{"compound": "Lu2ZrO5", "space_group": "C2/c", "method": "HSE06", "computed direct band gap [eV]": 5.97}
{"compound": "tetragonal EuIr4In2Ge4", "space_group": "I-42m", "method": "HSE06", "computed direct band gap [eV]": 0.81}
{"compound": "orthorhombic In5As3Se3", "space_group": "Pmm2", "method": "HSE06", "computed direct band gap [eV]": 0.85, "computed SOC-corrected band gap [eV]": 0.82}
{"compound": "rhombohedral NaLuTe2", "space_group": "R-3m", "method": "HSE06", "computed direct band gap [eV]": 3.23, "computed SOC-corrected band gap [eV]": 1.55}
{"compound": "rhombohedral SrPb3S4", "space_group": "R-3m", "method": "HSE06+D3", "computed direct band gap [eV]": 1.33, "ρ_calc [g/cm³]": 6.77, "ΔE vs. competing phases [meV per atom]": 17}
{"compound": "MgZnSe2", "space_group": "Pmn21", "method": "HSE06", "computed direct band gap [eV]": 2.93}
{"compound": "monoclinic RbAlTi3O8", "space_group": "Cm", "method": "HSE06", "computed direct band gap [eV]": 4.29, "computed SOC-corrected band gap [eV]": 4.25}
{"compound": "Pb2SnO4", "space_group": "P42/mbc", "method": "HSE06", "computed direct band gap [eV]": 3.31, "computed SOC-corrected band gap [eV]": 3.08}
{"compound": "rhombohedral LiGdTe2", "space_group": "R-3m", "method": "HSE06", "computed direct band gap [eV]": 1.79}
{"compound": "Sr6YSc(BO3)6", "space_group": "R-3", "method": "HSE06", "computed direct band gap [eV]": 6.61, "computed SOC-corrected band gap [eV]": 6.55}
{"compound": "monoclinic HfSe2S", "space_group": "P21/m", "method": "HSE06", "computed direct band gap [eV]": 1.36}
{"compound": "tetragonal ordered CdTe0.5Se0.5", "space_group": "P-4m2", "method": "r2SCAN", "computed direct band gap [eV]": 0.92}
{"compound": "cubic ordered Hg0.25Cd0.75Se", "space_group": "P-43m", "method": "r2SCAN+rVV10", "computed direct band gap [eV]": 0.54}
{"compound": "orthorhombic Zn2TiON2", "space_group": "Cmc21", "method": "HSE06", "computed direct band gap [eV]": 3.37}
{"compound": "rhombohedral Ba3V2O8", "space_group": "R-3m", "method": "r2SCAN+U", "computed direct band gap [eV]": 4.38, "experiment": "band gap 3.8 eV (powder, diffuse reflectance)"}
{"compound": "monoclinic SrCaLaBiO6", "space_group": "Pc", "method": "HSE06", "computed direct band gap [eV]": 4.23}
{"compound": "orthorhombic NaHgAsO4", "space_group": "Cmcm", "method": "HSE06", "computed direct band gap [eV]": 3.43}
{"compound": "Al2GeTe", "space_group": "I-42d", "method": "HSE06", "computed direct band gap [eV]": 1.64, "computed SOC-corrected band gap [eV]": 1.48, "ρ_calc [g/cm³]": 3.94, "ΔE vs. competing phases [meV per atom]": -1}
{"compound": "monoclinic Sr2SiS4", "space_group": "P21/m", "method": "HSE06", "computed direct band gap [eV]": 4.11, "computed SOC-corrected band gap [eV]": 3.95, "experiment": "band gap 4.35 eV (monoclinic P21/m, powder, diffuse reflectance)"}
{"compound": "monoclinic Li2Sn2S3", "space_group": "C2/m", "method": "HSE06", "computed direct band gap [eV]": 1.06}
{"compound": "cubic Zn2Zr3O8", "space_group": "P4332", "method": "HSE06", "computed direct band gap [eV]": 5.11, "ρ_calc [g/cm³]": 5.30, "ΔE vs. competing phases [meV per atom]": 71}
{"compound": "tetragonal AgCuAl2S4", "space_group": "I-4", "method": "HSE06", "computed direct band gap [eV]": 3.04, "computed SOC-corrected band gap [eV]": 3.03, "ρ_calc [g/cm³]": 3.67, "ΔE vs. competing phases [meV per atom]": 13}
{"compound": "PbIn16Ge7Te32", "space_group": "I-4", "method": "HSEsol", "computed direct band gap [eV]": 0.97, "ρ_calc [g/cm³]": 5.56, "ΔE vs. competing phases [meV per atom]": 98}
{"compound": "monoclinic Ca2PaP3", "space_group": "C2/m", "method": "HSE06", "computed direct band gap [eV]": 1.64}
{"compound": "orthorhombic BaTa2O6", "space_group": "Pmc21", "method": "HSE06", "computed direct band gap [eV]": 4.85, "ρ_calc [g/cm³]": 7.83, "ΔE vs. competing phases [meV per atom]": 26, "experiment": "BaTa2O6 (hexagonal, P6/mmm): density 7.65 g/cm³ (experimental density); BaTa2O6 (tetragonal, P4/mbm): band gap 3.8 eV"}
{"compound": "Ce5Hf2O12", "space_group": "C2/m", "method": "HSE06", "computed direct band gap [eV]": 0.25}
{"compound": "monoclinic Ca2Ge3O8", "space_group": "C2/m", "method": "HSE06", "computed direct band gap [eV]": 5.34}
{"compound": "orthorhombic CsCu2VSe4", "space_group": "Ama2", "method": "r2SCAN", "computed direct band gap [eV]": 1.22, "computed SOC-corrected band gap [eV]": 1.07}
{"compound": "monoclinic LaY3Sc4O12", "space_group": "Pm", "method": "HSE06", "computed direct band gap [eV]": 6.14, "computed SOC-corrected band gap [eV]": 6.14}
{"compound": "triclinic Ag8Zn3CoSc4F28", "space_group": "P-1", "method": "HSE06", "computed direct band gap [eV]": 3.19}
{"compound": "monoclinic KNaMg3O4", "space_group": "Cm", "method": "HSE06", "computed direct band gap [eV]": 4.10}
{"compound": "tetragonal ZnAl2GeN4", "space_group": "I-42m", "method": "HSE06", "computed direct band gap [eV]": 4.27}